First-principles data

Formula, Space group, Functional, Volume [Å³/atom], measured
Ba2TeS4, P21/m, r²SCAN+rVV10, 28.8, -
VFe4Co intermetallic, P4/mmm, r²SCAN, 11.8, -
CaSc4In5 intermetallic, P4/mmm, r²SCAN, 23.4, -
SrLa2In6 intermetallic, P6/mmm, r²SCAN, 28.8, -
strontium rhodium boride Sr5Rh14B10, Fmmm, r²SCAN, 13.8, volume 13.74 Å³/atom (diffraction)
EuNi5 intermetallic, P6/mmm, r²SCAN, 13.7, volume 13.71 Å³/atom (diffraction)
manganese molybdenum sulfide MnMo2S4, C2/m, r²SCAN, 17.1, -
rubidium indium titanium iodide RbIn2TiI6, P1, r²SCAN+U+rVV10, 42.2, -
lanthanum nickel ruthenium phosphide La2Ni3RuP4, P-4m2, r²SCAN, 15.8, -
potassium thallium fluoride K4TlF5, I4/m, r²SCAN, 19.4, -
La6NTe5, C2/m, r²SCAN+rVV10, 30.9, -
yttrium scandium molybdenum carbide YScMo2C3, Cm, r²SCAN, 14.0, -
Rb2Ga(IO3)6, R-3, r²SCAN, 15.8, -
Nb3Fe8Al, P3m1, r²SCAN, 13.4, -
UTeO6, P21/c, r²SCAN, 14.7, -
Li4Cu3AcF12, Im-3, r²SCAN, 10.6, -
lanthanum yttrium magnesium telluride La4Y3MgTe8, R-3m, r²SCAN+rVV10, 31.0, -
NaV(HPO4)2, C2/c, r²SCAN+U, 11.3, -
C13H10N2O8, P-1, r²SCAN+rVV10, 9.2, -
ZrRh4Zn3 intermetallic, R-3m, r²SCAN, 14.3, -
Ca3Mg4Ag4 intermetallic, Immm, r²SCAN, 24.2, -
silver chloride AgCl3, R-3m, r²SCAN+rVV10, 25.3, -
C26H6F4N4S4, P-1, r²SCAN+rVV10, 12.1, "volume 12.83 Å³/atom (298 K, diffraction)"
MoP2O7, P21, r²SCAN+U, 13.8, MoP2O7 (Pa-3): volume 12.53 Å³/atom (diffraction)
NbN, I41md, r²SCAN, 10.9, NbN (Fm-3m): volume 10.50 Å³/atom (diffraction)
cesium magnesium manganese oxide CsMg4Mn6O15, Im-3m, r²SCAN+U, 11.1, -
B33 HfNi, Cmcm, r²SCAN, 16.0, -
Mn6FeRu5 intermetallic, Immm, r²SCAN, 13.4, -
MnPtCu2 intermetallic, I-4m2, r²SCAN, 13.2, -
YAgTe2, R-3m, r²SCAN+rVV10, 36.7, -
lanthanum palladium arsenide LaPdAs2, P4/nmm, r²SCAN, 21.9, -
FrAgAu2S2, C2/m, r²SCAN+rVV10, 28.7, -